Simulation summary

* HgZnTe2 in P3m1, +1% uniaxial strain along [0001]: Stillinger-Weber (force field) (remark: without LO-TO splitting) highest Γ-point phonon frequency 264 cm⁻¹
* Ge2Si in P-3m1: LDA (remark: without LO-TO splitting) highest Γ-point phonon frequency 408 cm⁻¹
* TiTaSi2 in P-6m2, +2.4% uniaxial strain along [001]: r2SCAN (remark: without LO-TO splitting) highest Γ-point phonon frequency 419 cm⁻¹
* hcp copper, +2% uniaxial strain along [11-20]: GFN1-xTB (tight binding) (remark: without LO-TO splitting) highest Γ-point phonon frequency 149 cm⁻¹
* α-Sn in Fd-3m: TPSS (remark: without LO-TO splitting) highest Γ-point phonon frequency 180 cm⁻¹ [measured: Sn (diamond cubic (alpha-Sn), Fd-3m): highest zone-centre phonon = 198 cm⁻¹ (film, 300 K, Raman spectroscopy)]
* HfPtS4 in P2/m, +2% uniaxial strain along [100], other dimensions held: PBE+D3(BJ) (remark: without LO-TO splitting) highest Γ-point phonon frequency 344 cm⁻¹
* ZnNiSb2 in P-3m1: PET-OMat-S (machine-learned potential) (remark: without LO-TO splitting) highest Γ-point phonon frequency 211 cm⁻¹
* ferroelectric lithium tantalate in R3c, -0.75% uniaxial strain along [11-20]: r2SCAN (remark: without LO-TO splitting) highest Γ-point phonon frequency 919 cm⁻¹